Simulation summary

Crystal & Symmetry & Case & Theory & Remark & Result & lab value \\
\hline
BaPd3Ga2 & P6/mmm & - & DFT (PBEsol) & - & resistivity–mean free path product in the basal plane 49.89 10⁻¹⁶ Ω m²; c-axis resistivity–mean free path product 9.019 10⁻¹⁶ Ω m²; Poisson's ratio (Voigt–Reuss–Hill average) 0.306; longitudinal sound velocity vl (polycrystalline) 4.420 km/s; speed of sound (shear waves, polycrystal) 2.336 km/s; θD from elastic constants 293.0 K & - \\
Hf6Mo3TlIn2 & Cmmm & - & LAK & - & mean density of states in a window of roughly ±0.4 eV centred on EF 0.477 states/eV per atom & - \\
Ti3In2Al & P4/mmm & - & rMS-RPBEl & - & mean atomic volume 18 Å³/atom & - \\
Pd2AgZn & Fm-3m & at 16 gigapascals & r2SCAN meta-GGA & - & unit cell dimension a 6.045 Å; density 11.61 g cm⁻³; average nearest-neighbour interatomic distance 2.618 Å & - \\
Ag2Cu3Al2 & C2/m & - & DFT (PBEsol) & - & mean density of states in a window of roughly ±0.2 eV centred on EF 0.265 states/eV per atom; shear modulus (VRH average) 37.56 GPa; Hill-averaged Young's modulus 103.0 GPa; Poisson's ratio (Voigt–Reuss–Hill average) 0.371; longitudinal sound velocity vl (polycrystalline) 4.804 km/s; speed of sound (shear waves, polycrystal) 2.174 km/s & - \\
CaMg2S3 & Immm & - & DFT (PBEsol) & - & B0 71 GPa & - \\
Mg6TiNb2Pb3 & C2/m & - & HSE06 hybrid DFT & - & enthalpy of formation 0.1 eV per atom & - \\
NbW3 & Immm & at 8 gigapascals & rev-vdW-DF2 & - & mean density of states in a window of roughly ±0.2 eV centred on EF 0.387 states/eV per atom; mean Fermi speed 7.968 10⁵ m/s & - \\
delafossite silver indium oxide & - & uniaxially strained by -2% along [11-20] & PET-OMat-S+D3(BJ) (machine-learned potential) & - & mean atomic volume 15 Å³/atom & unstrained AgInO2 (R-3m): volume = 14.63 Å³/atom (diffraction) \\
MoTi4C5 & I4/m & - & PET-OMAD-S (machine-learned potential) & - & shear modulus (VRH average) 160.6 GPa; Hill-averaged Young's modulus 402.2 GPa; elastic constant C11 524.0 GPa; elastic constant C12 157.0 GPa; elastic constant C13 126.9 GPa; elastic constant C33 566.1 GPa & - \\
MgLa2 & Cmcm & - & MS1 & - & mean density of states in a window of roughly ±0.2 eV centred on EF 1.110 states/eV per atom & - \\
Ti2V2C3 & I4/mmm & - & DFT (PBEsol) & - & enthalpy of formation -0.7 eV per atom & - \\
NaSrGaF6 & P312 & - & SCAN & doubtful: it includes the strain energy of another functional's geometry & enthalpy of formation -3.4 eV per atom & - \\
NaPtPS4 & I4/mcm & at 0.5 gigapascals & r2SCAN meta-GGA & - & ΔV/V -2.459 % & - \\
BaZn2 & P6/mmm & - & vdW-DF3-opt2 & doubtful: it includes the strain energy of another functional's geometry & enthalpy of formation -0.2 eV per atom & - \\
Cs2BrClF4 & P2/m & - & PET-MAD-S 1.6 (machine-learned potential) & - & speed of sound (shear waves, polycrystal) 1.372 km/s; θD from elastic constants 151.5 K & - \\